optB88-vdW run on alpha-vanadium(V) oxide, (100) biaxial strain, ε = -3% finished: calculated smallest direct gap = 1.930 eV; vs measured: unstrained V2O5 (Pmmn): smallest direct gap 2.3 eV (powder, diffuse reflectance)
DFT (PBEsol) run on Al2BrCuS3 (Cm, No. 8) finished: ε∞ (isotropic average) = 5.505, isotropically averaged refractive index n(λ → ∞) = 2.346